First-principles data

CuGaSe2 (P-4m2) was studied in rMS-RPBEl, where its V/N equals 22.2 A^3/atom. Experimentally, CuGaSe2 (I-42d) has a volume of 21.76 Å³/atom (293 K, diffraction). Within PET-OMAD-S (machine-learned potential), Zn5S4Se (I-4, tetragonal) (remark: without LO-TO splitting) is found to have a highest-frequency Γ mode without LO–TO splitting of 330 1/cm. Hg3Zn3S4Te2 (Cm, monoclinic) was studied in PET-OMat-S (machine-learned potential), where its elastic Debye temperature θD equals 195.7 K. Within DD-RSH-CAM, LiSO3F (C2/m) (+0.75% biaxial strain in the (001) plane) is found to have a theoretical minimum direct band gap of 12.05 eV. TaRuAl (Cmcm, orthorhombic) was studied in HSE06, where its V/N equals 15.6 A^3/atom. MoP (P-6m2, hexagonal) (uniaxial strain ∥ [1-100]: +2.4%, transverse dimensions constant) was studied in r2SCAN, where its lowest optical-branch frequency at the BZ center (negative for an imaginary mode) equals 379.1 1/cm. Lu3Cu2AgO6 (C2/m, monoclinic) was studied in PBEsol, where its incompressibility equals 130 GPa. Cs2Mg2PAs (P4mm, tetragonal) was studied in vdW-DF3-opt2 (remark: doubtful: it includes the strain energy of another functional's geometry), where its formation energy from the elements equals -0.72 eV per atom. Al2TeS (R3m) (on the lattice of Ga2TeS) was studied in OFR2, where its DOS near EF (about ±0.2 eV) equals 0.246 states/eV per atom and its average Fermi velocity equals 6.377 10⁵ m/s. Within MS1, IrCu2 (C2/m, monoclinic) is found to have a theoretical energy gap of 0.00 eV. Sn5SSe2Te2 (R-3m) was studied in SOGGA11-X (remark: doubtful), where its theoretical energy gap equals 0.82 eV. C (Fd-3m) (+1.12% shear strain between [001] and [110]) was studied in r2SCAN, where its static εr equals 5.8. As measured, unstrained C (Fd-3m) has a static permittivity of 5.7 (roughly). corundum-type Ga2O3 ((10-10) plane strained biaxially by -1.2%) was studied in PBEsol, where its energy difference ΔE with respect to the unstrained lattice equals 3.257 meV/atom and its mean in-plane stress σ∥ (positive = tensile) equals -4.519 GPa. Within SOGGA11-X, zincblende SiGe ((110) plane strained biaxially by -1%) is found to have a theoretical minimum direct band gap of 4.306 eV. Y2BiSbS6 (Pm) was studied in PET-OMAD-S (machine-learned potential), where its incompressibility equals 61 GPa. Sr2Cd4AlInSi2 (C2, monoclinic) (external pressure of 1 GPa) was studied in HISS, where its DOS near EF (about ±0.2 eV) equals 0.183 states/eV per atom. Within MACE-MPA-0 (machine-learned potential), Ta2VMo (Fm-3m, cubic) is found to have a longitudinal sound speed in the polycrystalline material of 4.768 km/s, a vt (polycrystal) of 2.024 km/s and an elastic Debye temperature θD of 267.6 K. Within PET-OMat-S (machine-learned potential), Mn2PtNi9 (P-3m1, trigonal) is found to have a Hill shear modulus of 86.68 GPa, a VRH-averaged elastic modulus E of 225.5 GPa, a maximum zone-centre vibrational frequency of the computational cell of 276.8 1/cm, a MnNi3–PtNi3 mixing energy (Pm-3m endmembers as reference) of 5.080 meV/atom, a ν_VRH of 0.300 and a longitudinal sound speed in the polycrystalline material of 5.529 km/s. Within LDA, CaLiBi (I4/mmm, tetragonal) is found to have a DOS near EF (about ±0.2 eV) of 0.277 states/eV per atom. Within PBEsol, K3AlGa2Sb3H3 (Cm, monoclinic) is found to have a Hill shear modulus of 16.29 GPa, a VRH-averaged elastic modulus E of 40.79 GPa, a maximum zone-centre vibrational frequency of the computational cell of 1540 1/cm, a KAlSbH–KGaSbH mixing energy (R3m endmembers as reference) of 1.489 meV/atom, a ν_VRH of 0.252 and a longitudinal sound speed in the polycrystalline material of 3.702 km/s. TiHf4AlC2 (P-6m2, hexagonal) was studied in optB86b-vdW (remark: doubtful: it includes the strain energy of another functional's geometry), where its formation energy from the elements equals -0.61 eV per atom. PbSn2ZnTe4 (C2/m, monoclinic) (lattice fixed to that of CdSn2ZnTe4) was studied in PBEsol, where its lowest optical-branch frequency at the BZ center (negative for an imaginary mode) equals 52.83 1/cm. Sr3TiAl2O9 (P-3m1) (-1% biaxial strain in the (0001) plane) was studied in r2SCAN, where its V/N equals 11.1 A^3/atom. Within r2SCAN, K2SnNbO6 (Fm-3m, cubic) (remark: doubtful) is found to have an electrical resistivity at 300 K of 34.3 micro-ohm cm.